Calculations on ordered Ga₀.₂₅Al₀.₇₅N (#156) with LAK yield a calculated smallest direct gap of 4.133 eV. As measured, Ga0.25Al0.75N (alloy, P63mc) has a band gap of 5.2 eV (film, doped, 295 K, photoluminescence).
With GGA-PBE, we obtain for GeSi₅C₆ (#156) a calculated smallest direct gap of 3.096 eV.
Calculations on Sr2ZrTiO6 (Amm2) with HSE yield a calculated smallest direct gap of 3.972 eV.
Calculations on wurtzite AlSb (-2.25% biaxial strain parallel to (101̄0)) with HSE06@PBE yield a calculated smallest direct gap of 1.332 eV. Measurements on unstrained AlSb (F-43m) find a smallest direct gap of 2.2 eV.
Calculations on PbHfO3 (Pnma) with r²SCAN yield a calculated smallest direct gap of 3.166 eV. Experimentally, PbHfO3 (perovskite, Pbam) has a band gap of 3.4 eV (optical measurement).
Calculations on Al₂LuLaO₆ (#164) (at 12 gigapascals) with GGA-PBEsol yield a calculated smallest direct gap of 3.870 eV.
With GGA-PBEsol, we obtain for ZnBeS₂ (#160) (+1% biaxial strain parallel to (0001)) a calculated smallest direct gap of 3.186 eV.
Calculations on InTlS₂-II (+6.75% shear, axes [0001] and [112̄0]) with GW (G0W0@PBE) yield a calculated smallest direct gap of 1.650 eV. In the lab, unstrained InTlS2 (layered, C2/c) shows a smallest direct gap of 2.58 eV (10 K, absorption and reflection spectroscopy).
With r²SCAN, we obtain for rock-salt AgBr (Fm-3m) a calculated smallest direct gap of 3.193 eV. In the lab, AgBr (phase not stated) shows a smallest direct gap of 4.44 eV (4.2 K, exciton peak plus binding energy, optical absorption).
Calculations on ZnTlY₃P₄ (#215) (-0.8% biaxial strain parallel to (001)) with HSE06@PBE yield a calculated smallest direct gap of 2.231 eV.
With HSE06@PBE, we obtain for PdK₂Br₄ (#123) a calculated smallest direct gap of 2.614 eV. Experimentally, it has an optical gap of 1.82 eV (single crystal, 8 K, optical absorption).
Calculations on Zr₂TiHfS₈ (#21) with GFN1-xTB (tight binding) yield a calculated smallest direct gap of 0.606 eV.